Computed values

Task: estimate the PBEsol result for a neutral Pd interstitial in SrPdF6 [R-3] (32-atom cell).
Answer: total spin magnetic moment of the cell 0.000 μB and highest spin magnetic moment among all atomic sites 0.575 μB

Q: What does r2SCAN+SOC give for Nb<sub>3</sub>Au<sub>2</sub> [I4/mmm, tetragonal]?
A: The electronic density of states near the Fermi level (within about 0.4 eV) is 0.632 states/eV per atom.

Q: What does HSE06 give for the (101) surface of CaY4Rh5 [P4/mmm] (10.0 Å film)?
A: The work function is 3.03 eV.

Task: estimate the r²SCAN result for the CaIr<sub>4</sub>Si<sub>2</sub> (0 0 1) surface [P4<sub>2</sub>/mnm, tetragonal] (5.7 Å film).
Answer: electronic density of states near the Fermi level (within about 0.2 eV) 0.766 states/eV per atom

Task: estimate the WC result for SrRh<sub>2</sub>Bi<sub>2</sub> [P2<sub>1</sub>/m, monoclinic].
Answer: electronic density of states near the Fermi level (within about 0.2 eV) 0.638 states/eV per atom

Q: What does MACE-MPA-0 (machine-learned potential) give for Y<sub>2</sub>C<sub>3</sub>N<sub>6</sub> [C2/m, monoclinic]?
A: The bulk modulus is 113 GPa.

Q: What does HSE06 give for a neutral lead-on-tellurium antisite defect (site 2 of 3) in Pb<sub>7</sub>STe<sub>6</sub> [P-1, triclinic] (28-atom cell)?
A: The calculated largest energy gap near the Fermi level is 0.246 eV and the calculated energy gap between occupied and unoccupied states is 0.000 eV.

Task: estimate the PBEsol result for Ti substituting for Nb in Nb2Ge [I4/mcm] (1 in 16).
Answer: electronic density of states near the Fermi level (within about 0.4 eV) 0.716 states/eV per atom

Q: What does PET-MAD-S 1.6 (machine-learned potential) give for ordered Cs<sub>0.25</sub>Rb<sub>0.75</sub>F<sub>2</sub> [Immm, orthorhombic]?
A: The formation energy is -1.85 eV atom⁻¹.

Q: What does PET-OMat-S (machine-learned potential) give for MgWRh2 [P4/mmm]?
A: The lowest zone-center optical phonon frequency (negative if imaginary) is 133.5 cm⁻¹.

Q: What does r²SCAN give for the Nb<sub>6</sub>Mo<sub>5</sub>Co (0 0 1) surface [Immm, orthorhombic] (6.7 Å film)?
A: The mean nearest-neighbour distance is 2.717 Å, the film thickness (nucleus to nucleus) is 4.469 Å and the minimum interatomic distance is 2.693 Å.

Q: What does LDA give for MgCu<sub>5</sub> [C2/m, monoclinic]?
A: The calculated E<sub>g</sub> is 0.00 eV.

Task: estimate the HSE06 result for gold incorporated on the cobalt sublattice (4-fold site) in Ti<sub>4</sub>Co<sub>7</sub>Ge<sub>6</sub> [Im-3m, cubic] (1 in 14).
Answer: electronic density of states near the Fermi level (within about 0.4 eV) 0.519 states/eV per atom

Q: What does vdW-DF3-opt2 give for nitrogen incorporated on the phosphorus sublattice in NiAs-type AlP (1 in 24) (remark: doubtful)?
A: The electronic density of states near the Fermi level (within about 0.4 eV) is 0.202 states/eV per atom.

Task: estimate the MS-B86bl result for HfWTi<sub>2</sub>O<sub>8</sub> [P-4m2, tetragonal].
Answer: electronic density of states near the Fermi level (within about 0.4 eV) 0.228 states/eV per atom

Task: estimate the HSE06 result for the SiO<sub>2</sub> (0 0 1) surface [P2<sub>1</sub>/c, monoclinic] (4.1 Å film).
Answer: calculated lowest direct band-gap energy E<sub>dir</sub> 7.382 eV
Measurements on bulk SiO2 (P42/mnm) find an optical gap of 8.75 eV (single crystal, 290 K, optical absorption threshold).

Task: estimate the DD-r2SCANH result for a neutral missing rubidium atom in Rb<sub>3</sub>OI [P6<sub>3</sub>/mmc, hexagonal] (30-atom cell).
Answer: calculated energy gap between occupied and unoccupied states 2.505 eV, total spin magnetic moment of the cell 1 μB and highest spin magnetic moment among all atomic sites 0.392 μB

Task: estimate the HISS result for W substituting for Cu in L10 AuCu [P4/mmm] (1 in 16).
Answer: electronic density of states near the Fermi level (within about 0.4 eV) 0.272 states/eV per atom

Task: estimate the r²SCAN result for a neutral W vacancy (next to 6 Ta and 2 W) in Ta2W3 [R-3m] (35-atom cell).
Answer: average nearest-neighbor outward relaxation at the defect site -0.070 Å and largest displacement of a host atom 0.086 Å

Task: estimate the r²SCAN result for a neutral missing gold atom in Ta<sub>3</sub>Au<sub>2</sub> [I4/mmm, tetragonal] (25-atom cell).
Answer: average nearest-neighbor outward relaxation at the defect site -0.052 Å and largest displacement of a host atom 0.102 Å

Task: estimate the PBEsol result for RbCaVI5Cl [P1].
Answer: cell volume per atom 39.6 Å³/atom

Task: estimate the r²SCAN result for the CoAl<sub>3</sub> (0001) surface [P6<sub>3</sub>/mmc, hexagonal] (11.2 Å film).
Answer: specific surface energy 1.72 J m-2

Task: estimate the LDA result for the Mn<sub>2</sub>Ag<sub>2</sub>AsS<sub>6</sub> (1 1 0) surface [C2/m, monoclinic] (5.1 Å film) (remark: not the ground state).
Answer: total magnetic moment per atom 0.64 μB/atom

Task: estimate the HSE06 result for the IrO<sub>3</sub> (11-20) surface [R-3c, rhombohedral] (9.6 Å film).
Answer: calculated E<sub>g</sub> 0.00 eV

Task: estimate the HSEsol result for a (110) film of Mg2AuAg (about 9 Å thick, with Pd for the outermost Ag).
Answer: calculated E<sub>g</sub> 0.00 eV

Q: What does PBEsol give for gallium incorporated on the germanium sublattice in Sr<sub>2</sub>GeO<sub>4</sub> [P2<sub>1</sub>/c, monoclinic] (1 in 4)?
A: The ΔE<sub>sub</sub> is 2.11 eV.

Task: estimate the HSEsol result for the Rb<sub>2</sub>NaAs (11-20) surface [P6<sub>3</sub>/mmc, hexagonal] (10.8 Å film).
Answer: ionization energy 2.80 eV

Task: estimate the PBEsol result for the Pt<sub>2</sub>Pd<sub>3</sub>Zn<sub>2</sub> (1 0 0) surface [C2/m, monoclinic] (8.7 Å film).
Answer: work function 4.85 eV

Task: estimate the PET-MAD-S 1.6+D3(BJ) (machine-learned potential) result for a neutral missing selenium atom in Cd<sub>2</sub>GeSe<sub>4</sub> [I-42m, tetragonal] (35-atom cell, from the pure elements).
Answer: defect formation energy 2.02 eV

Task: estimate the PBEsol result for neutral hydrogen at an interstitial site in Ca<sub>3</sub>Au<sub>2</sub>Ga<sub>7</sub> [C2/m, monoclinic] (36-atom cell).
Answer: electronic density of states near the Fermi level (within about 0.4 eV) 0.341 states/eV per atom

Q: What does r2SCAN+SOC give for lead incorporated on the indium sublattice (site 3 of 4) in LaY<sub>2</sub>In<sub>9</sub> [P4/mmm, tetragonal] (1 in 18) (remark: doubtful: it includes the strain energy of another functional's geometry)?
A: The ΔE<sub>sub</sub> is 0.29 eV.

Task: estimate the PET-OMat-S+D3(BJ) (machine-learned potential) result for iodine incorporated on the selenium sublattice (site 2 of 4) in HfZrSn<sub>2</sub>Se<sub>8</sub> [P-3m1, trigonal] (1 in 24).
Answer: ΔE<sub>sub</sub> -0.18 eV